With PET-MAD-S 1.6 (machine-learned potential), we obtain for CaMg2As2 (P-3m1) (+1.5% biaxial strain in the (0001) plane) a volume per atom of 23.8 A^3/atom. As measured, unstrained CaMg2As2 (P-3m1) has a volume of 23.26 Å³/atom (diffraction).